DFT results

Calculations on Gd2NiGa12 (space group P4/nbm) with PBE+U yield a formation energy of -0.37 eV atom⁻¹.
Calculations on rhombohedral NaTaO3 (space group R3c) with PBEsol yield a formation energy of -2.70 eV atom⁻¹. Experiment gives NaTaO3 (orthorhombic perovskite, Pnma) a formation enthalpy of -1378 kJ/mol, or -2.856 eV/atom (powder, 298 K, oxide melt solution calorimetry with thermochemical cycle).